HfTiZnIn (P4mm, #99), -1.2% (001) biaxial strain by HSE => cell volume per atom 18.4 Å³/atom
SrTiSb (I4/mmm, #139), in the SrScSb lattice by revTPSS => DOS within ~0.2 eV of EF 0.755 states/eV per atom, spin polarization around the Fermi energy 61.92 %, largest atomic spin magnetic moment 1.365 μB
Li₂ZnSnSe₂Te₂ (C2, #5) by r²SCAN => average nearest-neighbor distance at the 4-coordinate Zn site 2.574 angstrom
V₂Mo (Fmmm, #69) by HSE (remark: doubtful: it includes the strain energy of another functional's geometry) => ΔHf -0.08 eV per atom
SbNbO₄ (I4₁/a, #88) by DFT-LDA (remark: doubtful: it includes the strain energy of another functional's geometry) => ΔHf -2.35 eV per atom
chromium phosphide (CrP) (I4₁md, #109) by HSE => cell volume per atom 11.7 Å³/atom; vs measured: CrP (Pnma): volume = 12.47 Å³/atom (diffraction)
HfPtSe₂Te₂ (Cm, #8) by vdW-DF-cx => DOS within ~0.4 eV of EF 0.227 states/eV per atom
Li₄RaSb₂ (R3̄m, #166) by HSEsol => C13 9.72 GPa, C33 72.13 GPa, C44 18.39 GPa, Poisson's ratio (Voigt–Reuss–Hill average) 0.190, polycrystalline P-wave velocity 3.670 km/s, polycrystalline transverse sound velocity 2.271 km/s
Ta₃Sn (Pm3̄n, #223) by DFT-LDA => cell volume per atom 17.9 Å³/atom; vs measured: volume = 18.36 Å³/atom (diffraction)
HfZrGe2 (P4/mmm) by DFT-LDA => Debye temperature from elastic constants 304.5 K
Cd₃HgSe₄ (Pm3̄m, #221) by r²SCAN => calculated band-gap energy 0.00 eV
SnCd₄Se₅ (I4̄, #82), +2% (001) biaxial strain by HSE => calculated minimum direct band gap 2.100 eV
CrFeCoSn (F4̄3m, #216) by OFR2 (remark: doubtful: it includes the strain energy of another functional's geometry) => ΔHf 0.26 eV per atom
MgInGaO₄ (R3m, #160), (0001) plane strained biaxially by -3%, remaining dimensions unchanged by WC => calculated band-gap energy 2.40 eV
Ru₂B₃ (P6₃/mmc, #194) by LDA (VWN) => calculated band-gap energy 0.00 eV
Zn₅CdTe₅Se (Cm, #8) by HSE => average distance d_avg from Cd to the 4 nearest atoms 2.753 angstrom, average distance d_avg from Zn to the 4 nearest atoms 2.646 angstrom